DFT results

the tin fluoride SnF4 (I4/mmm, tetragonal) was studied in PBE+D3(BJ), where its mean high-frequency relative permittivity equals 2.450, its static refractive index n(0) averaged over directions equals 1.565 and its birefringence (ne − no) equals -0.003.
the lithium silver chloride LiAg3Cl4 (Pm-3m, cubic) was studied in DFT-PBEsol, where its mean high-frequency relative permittivity equals 4.861, its static refractive index n(0) averaged over directions equals 2.205 and its birefringence (ne − no) equals 0.000.
Within RPBE, Al2 As1 P1 (R3m, rhombohedral) is found to have a mean high-frequency relative permittivity of 8.529, a static refractive index n(0) averaged over directions of 2.920 and a birefringence (ne − no) of 0.000.
As4 Cd1 Mg1 Si2 (I-4, tetragonal) was studied in DFT-r2SCAN, where its mean high-frequency relative permittivity equals 9.947 and its static refractive index n(0) averaged over directions equals 3.154.
Within DFT-PBEsol, the lithium niobium sulfide Li3NbS4 (P-43m, cubic) is found to have a mean high-frequency relative permittivity of 3.142, a static refractive index n(0) averaged over directions of 1.772 and a birefringence (ne − no) of 0.000.
the barium titanium tin oxide Ba2TiSnO6 (Fm-3m, cubic) was studied in DFT-PBEsol, where its mean high-frequency relative permittivity equals 5.332, its static refractive index n(0) averaged over directions equals 2.309 and its birefringence (ne − no) equals 0.000.
LaLuAl2O6 (Imm2) was studied in DFT-PBEsol, where its mean high-frequency relative permittivity equals 4.461 and its static refractive index n(0) averaged over directions equals 2.112.
Within DFT (LDA), S1 Se5 Sn3 (Cm, monoclinic) (remark: doubtful) is found to have a mean high-frequency relative permittivity of 10.73 and a static refractive index n(0) averaged over directions of 3.275.
Within DFT-r2SCAN, sulvanite-type Cu3TaSe4 (P-43m, cubic) is found to have a mean high-frequency relative permittivity of 6.582, a static refractive index n(0) averaged over directions of 2.566 and a birefringence (ne − no) of 0.000.
Within DFT-r2SCAN, Ge2 N4 Si1 (P2_1/m, monoclinic) is found to have a mean high-frequency relative permittivity of 4.489 and a static refractive index n(0) averaged over directions of 2.119.
N2 O1 Si2 (Imm2, orthorhombic) was studied in DFT-PBE, where its mean high-frequency relative permittivity equals 3.342 and its static refractive index n(0) averaged over directions equals 1.828. In experiments on N2 O1 Si2 (Cmc21), the refractive index is 1.855 (at 589 nm, middle principal value).
the scandium aluminum nitride ScAlN2 (C2/m, monoclinic) was studied in DFT-PBE, where its mean high-frequency relative permittivity equals 8.085 and its static refractive index n(0) averaged over directions equals 2.843.
the zinc cadmium sulfide Zn2CdS3 (Cmc2_1, orthorhombic) was studied in DFT-PBEsol, where its mean high-frequency relative permittivity equals 6.098 and its static refractive index n(0) averaged over directions equals 2.470.
Within DFT-PBE, rock salt MgSe is found to have a mean high-frequency relative permittivity of 6.574. Experiment gives it an electronic permittivity of 5.9 (rock salt).
Within DFT-PBEsol, Al1 Ga1 N1 P1 (Pmc2_1, orthorhombic) (remark: doubtful) is found to have a mean high-frequency relative permittivity of 8.427 and a static refractive index n(0) averaged over directions of 2.903.
Na1 O2 P1 (Imm2, orthorhombic) was studied in DFT-PBEsol, where its mean high-frequency relative permittivity equals 3.123 and its static refractive index n(0) averaged over directions equals 1.767.